Computed values

Crystal; Space group; Case; Method; Result; experiment
ZrNCl; -; neutral V_N defect in a sheet, 24-atom cell, chemical potentials of the pure elements; DFT-PBEsol; defect formation energy 3.3 eV; -
Bi2Te2S; R-3m; sheet, thickness of 2 layers; HSE06@PBE; computed minimum vertical band gap 0.919 eV; bulk Bi2Te2S (R-3m): band gap = 0.22 eV (polycrystal, from the Seebeck coefficient against temperature)
Zr2CSn MAX phase; P6_3/mmc; -; DFT-PBE; formation energy per atom -0.8 eV/atom; -
KPd2O3; R-3m; Sr_K defect, on 1 of 8 sublattice sites; MACE-MPA-0 (machine-learned potential); energy of substitution -2.0 eV; -
TiIrO4; Cmmm; (100) face, d_slab = 12.8 Å; DFT-PBEsol; electronic density of states near the Fermi level (within about 0.2 eV) 0.475 states/eV per atom; -
Mg3Au; -; (0001) film, about 8 Å thick, with manganese in place of the outermost magnesium; DFT-PBE; "average distance from each atom to its closest neighbor 2.708 Å; out-of-plane distance between the outermost atoms 6.486 Å; distance from a substituted site to the nearest host atom in the film 2.693 Å"; -
Ta2WCN2; Pm; -; DFT-PBEsol; electronic density of states near the Fermi level (within about 0.4 eV) 0.157 states/eV per atom; -
rock salt PbTe; Fm-3m; neutral Te_i defect, 32-atom host supercell, Te-rich regime; PET-OMat-S (machine-learned potential); defect formation energy 1.9 eV; -